Calculated properties

tetragonal YGaN₂ (P4̄m2); GW (G0W0@PBE); calculated band-gap energy 1.24 eV
2H-SnS₂; GW (G0W0@LDA); calculated band-gap energy 1.99 eV [experiment: band gap 2.28 eV (single crystal, 300 K, indirect, XPS and IPES)]
tetragonal LiBGeO₄ (I4̄); GW (G0W0@PBE); calculated band-gap energy 7.52 eV
tetragonal ScHfN₂ (P4/mmm); GGA-PBEsol; calculated band-gap energy 0.00 eV
trigonal ordered In₀.₅Al₀.₅P (P3m1); GW (G0W0@PBEsol); calculated band-gap energy 2.07 eV [experiment: In0.5Al0.5P (zincblende random alloy, F-43m): smallest direct gap 2.6 eV (film, low-temperature optical absorption)]
rhombohedral NaNCO (R3m), (0001) biaxial strain, ε = +1.5%; LDA; calculated band-gap energy 4.22 eV
hexagonal YSi₂, lattice parameters set to YGa₂ values; GGA-PBE; calculated band-gap energy 0.00 eV [experiment: unstrained YSi2 (phase not stated): band gap 0 eV (metallic, no gap)]
cubic AuScSi (F4̄3m); r²SCAN; calculated band-gap energy 0.48 eV
tetragonal WSrSe₄ (I4₁/a); HSE06@PBE; calculated band-gap energy 1.42 eV
cubic Cs₂TeI₆ (Fm3̄m), (001) biaxial strain, ε = +2.4%; HSE06@PBE; calculated band-gap energy 1.71 eV [experiment: unstrained Cs2TeI6 (Fm-3m): optical gap 1.59 eV (approximate, UV-visible diffuse reflectance)]
rock-salt LiCl (Fm-3m); HSE06@PBE; calculated band-gap energy 7.76 eV [experiment: band gap 9.4 eV (NaCl structure)]
hieratite (K₂SiF₆), external pressure of 6 GPa; HSE06@PBE; calculated band-gap energy 10.79 eV [experiment: K2SiF6 (Fm-3m) at ambient pressure: optical gap 9.6 eV (powder, 7.3 K, exciton peak in synchrotron VUV luminescence excitation spectrum)]
MgO; HSE06@PBE; calculated band-gap energy 6.47 eV [experiment: band gap 7.8 eV (direct)]
tetragonal Zn₂MgTe₃ (I4̄m2); GGA-PBE; calculated band-gap energy 1.39 eV
tetragonal GaCaO (P4/nmm); r²SCAN; calculated band-gap energy 0.00 eV
Pt, shear strain of +1.2% between the [110] and [001] directions; GGA-PBE; calculated band-gap energy 0.00 eV [experiment: unstrained Pt (Fm-3m): band gap 0 eV (a metal, no gap)]
BaS3 (P-421m), -3% biaxial strain in the (110) plane; WC; calculated band-gap energy 1.15 eV [experiment: BaS3 (P-421m): band gap 2.51 eV (nanostructure, diffuse reflectance)]
rhombohedral GeTe, (112̄0) biaxial strain, ε = +1%; PBE0@PBE; calculated band-gap energy 1.07 eV [experiment: unstrained GeTe (R3m): optical gap 0.8 eV (crystalline, approximate absorption edge, probably Burstein-shifted above the true gap)]
B1 RbF; HSE06@PBE; calculated band-gap energy 7.79 eV [experiment: band gap 10.3 eV (NaCl structure)]
tetragonal SnAuPd (I4/mmm); r2SCAN+rVV10; calculated band-gap energy 0.00 eV
rhombohedral ZnSiN₂ (R3m); GLLB-SC; calculated band-gap energy 1.89 eV
rhombohedral TaZrC₂ (R3̄m); WC+SOC; calculated band-gap energy 0.00 eV
trigonal HfTiCN (P3m1); GGA-PBE; calculated band-gap energy 0.00 eV
zinc blende BeS (F4̄3m); rSCAN; calculated band-gap energy 3.58 eV [experiment: band gap 5.5 eV]
tetragonal IrAl₂ (P4/mmm); LDA; calculated band-gap energy 0.00 eV
InP; r²SCAN; calculated band-gap energy 1.09 eV [experiment: band gap 1.42 eV (zincblende, 0 K)]
zircon (ZrSiO₄); HSE06@PBE; calculated band-gap energy 6.89 eV [experiment: band gap 7.1 eV (estimate from synchrotron-excited luminescence spectra)]
SiC (P3m1), -0.75% biaxial strain in the (0001) plane; GGA-PBE; calculated band-gap energy 0.51 eV [experiment: unstrained SiC (α, P63mc): band gap 2.9 eV (indirect, approximate)]
rock salt BaSe (Fm3̄m); revTPSS; calculated band-gap energy 2.05 eV [experiment: band gap 3.42 eV (NaCl type, single crystal, 2 K, indirect, X conduction band to Gamma valence band)]
trigonal Mg₂SrAs₂ (P3̄m1), lattice parameters set to SrMg₂Sb₂ values; GGA-PBE; calculated band-gap energy 0.79 eV
tetragonal ordered Cd₀.₅Zn₀.₅S (P4̄m2); PBE0; calculated band-gap energy 3.08 eV
TiMoN2 (Imm2), -1.6% biaxial strain in the (001) plane; GGA-PBE; calculated band-gap energy 0.00 eV